First-principles data

DFT (LDA) gives a (110)-oriented ordered Sc₀.₅In₀.₅N surface (P4/mmm) (4.6 Å film) (remark: doubtful: the gap is so narrow that the bands may be crossed or inverted) a calculated smallest direct gap of 0.601 eV.
MACE-MPA-0 (machine-learned potential) gives Ba₃GeO₅ (I4/mcm) a volume of 18.2 Å³ per atom.
MS2 gives Sn substituting for Sb in ZnSb2O4 (P42/mbc) (1 in 8) a largest spin moment on one atom of 0.320 μB.
DFT-HSE06 gives a neutral native S interstitial in LiSbTi₂S₆ (R3) (30-atom cell) a calculated widest gap near the Fermi level of 0.848 eV and a calculated gap between filled and empty levels of 0.848 eV.
DFT-PBEsol gives a (010)-oriented PdPTe surface (Cm) (7.3 Å film) a work function of 4.64 eV.
DFT-PBEsol predicts that the (11-20) surface of Na3YCl6 (R-3) (7.0 Å film) has an ionization potential of 7.11 eV.
DFT-PBEsol gives the (101) surface of Bi2O2Se (I4/mmm) (7.4 Å film) an ionization potential of 4.78 eV. Measurements on Bi2O2Se (I4/mmm) find an ionisation energy of 5.1 eV (n-type, valence band level).
DFT-PBE gives a neutral Cu interstitial in WO3 (Cmmm) (under +0.75% of biaxial strain in the (110) plane, 32-atom cell) (remark: doubtful) a net spin moment of the cell of 0.000 μB and a largest spin moment on one atom of 0.000 μB.
DFT-PBEsol gives rutile IrO₂ a lattice constant a of 4.479 Å, a lattice constant c of 3.156 Å, a density of 11.76 g/cm³, a mean distance to the nearest neighbour of 1.955 Å and a shortest distance between two atoms of 1.955 Å. When it is measured, a = 4.505, c = 3.159 Å (powder) and the density is 11.7 g/cm³ (tetragonal, 298 K).
DFT (LDA) gives a (11-20)-oriented ordered Cd₀.₅Zn₀.₅O surface (P3m1) (8.4 Å film) an ionization potential of 6.12 eV.
PET-MAD-S 1.6 (machine-learned potential) gives SnGe₂STe₂ (Cm) a shear modulus (Hill average) of 17.97 GPa and a Young's modulus (Hill average) of 43.91 GPa.
GW (G0W0@PBE) predicts that alpha-quartz SiO₂ has a calculated band gap of 8.71 eV. Experimentally, SiO2 (P3221) has a band gap of 9.0 eV (quartz, approximate).
r²SCAN+rVV10 gives a two-dimensional (2D) nanosheet of claudetite (As₂O₃) (P2₁/c) (1 layer) (remark: doubtful: it includes the strain energy of another functional's geometry) a formation energy of -1.24 eV per atom.
GLLB-SC predicts that a (110)-oriented AlSb surface (F-43m) (13.1 Å film) has a calculated smallest direct gap of 1.829 eV. In the lab, bulk AlSb (zincblende, F-43m) shows a smallest direct gap of 2.22 eV.
DFT-r2SCAN predicts that a neutral C interstitial in NbS (P-3m1) (36-atom cell, Nb-rich) has a formation energy of 2.59 eV.
PET-OMAD-S (machine-learned potential) predicts that Sb₃In₂ (P-3m1) (remark: doubtful: it relaxed to a cell whose proportions differ from the given one's by over 8%) has a formation energy of 0.06 eV per atom.
DFT-r2SCAN gives a (11-20)-oriented GeC₅ surface (P3m1) (8.3 Å film) a calculated smallest direct gap of 0.970 eV.
DFT-r2SCAN gives a substitutional Ta impurity at the Nb site (site 5 of 8) in Nb₂CN (Pm) (1 in 16) (remark: doubtful: the cells may differ in a second way, such as a distortion that only some of them made, so their differences needn't come from the stated change) a substitution energy of -0.06 eV.
PET-OMat-S (machine-learned potential) predicts that a (11-20)-oriented Zn₂HgCdS₄ surface (P3m1) (6.0 Å film) has a surface energy of 0.28 J/m².
DFT-PBEsol gives Zn₃Cd₃S₅Se (P3m1) a lattice constant a of 3.963 Å and a lattice constant c of 19.79 Å.
DFT-PBE predicts that Cs5KZnSe4 (Cc) has a mean electron effective mass of 0.30 electron masses.
DFT-PBE predicts that GaInAsP (Pmc2₁) has a lattice constant a of 4.125 Å, a lattice constant b of 7.148 Å, a lattice constant c of 6.761 Å, a density of 4.839 g/cm³, a mean distance to the nearest neighbour of 2.459 Å and a shortest distance between two atoms of 2.385 Å.
DFT-r2SCAN predicts that a (11-20)-oriented MoWN surface (R3m) (7.2 Å film) has a density of states within about 0.2 eV of the Fermi level of 0.737 states/eV per atom.
DFT-r2SCAN predicts that BN (F-43m) has a lattice constant a of 3.610 Å. When it is measured, a = 3.615 Å (cubic (fcc)).